Computed values

Q: What does MACE-MPA-0 (machine-learned potential) give for RuMgO4 (P2/c, No. 13)?
A: The lowest Γ-point phonon frequency excluding acoustic modes (imaginary reported as negative) is 103.7 1/cm.

Q: What does optB88-vdW give for the Bi(i)[0] defect in Bi2Sn6Pd (P31m, No. 157) (27-atom cell)?
A: The DOS within ~0.4 eV of EF is 0.475 states/eV per atom.

Task: estimate the HSE06+D3(BJ) result for the Hf(i)[0] defect in PtHf3Se8 (P-3m1, No. 164) (36-atom cell, from the pure elements) (remark: doubtful: it includes the strain energy of another functional's geometry).
Answer: formation energy E_f -0.68 eV

Task: estimate the BEEF-vdW result for the AgAuPd(100) surface (C2, No. 5) (4.6 Å film).
Answer: computed VBM–CBM gap 0.00 eV

Q: What does r2SCAN meta-GGA give for Ni substituting for Li (site 2 of 2) in Li3AlGa2O6 (C2/m) (1 in 12)?
A: The cell spin magnetic moment is 1 Bohr magnetons and the largest single-site spin moment (m_max) is 0.938 Bohr magnetons.

Task: estimate the r2SCAN+D3(BJ) result for an atomically thin sheet of H3OBr (R3m, No. 160) (3 layers) (remark: doubtful).
Answer: IP 7.89 eV

Q: What does r2SCAN meta-GGA give for the RhAsS(010) surface (Pmn2_1, No. 31) (9.4 Å film)?
A: The γ_surf is 1.90 J m⁻².

Task: estimate the MACE-MPA-0 (machine-learned potential) result for the Ge(Ga) defect (site 3 of 5) in Ga5Rh3 (P-1, No. 2) (1 in 20).
Answer: substitutional energy 0.33 eV

Task: estimate the HSEsol+SOC result for the Sc2SbS(11-20) surface (R-3m, No. 166) (9.5 Å film).
Answer: computed VBM–CBM gap 0.00 eV

Experimentally, PbCl2 (Pnma) has a band gap of 4.86 eV (probably a direct gap, at an unstated temperature, from optical spectra, on microcrystals embedded in NaCl).
Q: What does GW (G0W0@r2SCAN) give for the orthorhombic PbCl2(001) surface (14.9 Å film)?
A: The computed smallest valence-to-conduction band gap at the same k-point is 4.768 eV.

Task: estimate the PBEsol+DMFT result for PdNiSi2 (P4mm, No. 99).
Answer: largest local d moment surviving at long times in the paramagnet 0.015 Bohr magnetons, maximum equal-time d-shell moment 0.959 Bohr magnetons and ratio of the quasiparticle effective mass to the band mass 1.066

Q: What does r2SCAN meta-GGA give for the Va(Li)[0] defect in Bi2RuLiO6 (P2_1/c, No. 14) (40-atom cell) (remark: not the ground state)?
A: The cell spin magnetic moment is 11 Bohr magnetons and the largest single-site spin moment (m_max) is 1.621 Bohr magnetons.

Q: What does DD-RSH-CAM give for the Pb(Rh) defect in RhZnScO4 (Imma, No. 74) (1 in 4)?
A: The computed maximum gap around the Fermi energy is 1.111 eV, the computed gap between the highest occupied and lowest unoccupied levels is 1.111 eV, the cell spin magnetic moment is 1 Bohr magnetons and the largest single-site spin moment (m_max) is 0.198 Bohr magnetons.

Task: estimate the MACE-MPA-0 (machine-learned potential) result for KIBr (C2/m, No. 12).
Answer: transverse acoustic velocity vT in polycrystalline form 0.948 km/s and Debye temperature from elastic wave velocities 87.51 K

Q: What does rMS-RPBEl give for Sn2Ba2Sb3 (P-1, No. 2)?
A: The DOS within ~0.4 eV of EF is 0.349 states/eV per atom.

Q: What does DFT (PBEsol) give for the Sc2SeS(11-20) surface (P6_3/mmc, No. 194) (7.3 Å film)?
A: The WF is 3.22 eV.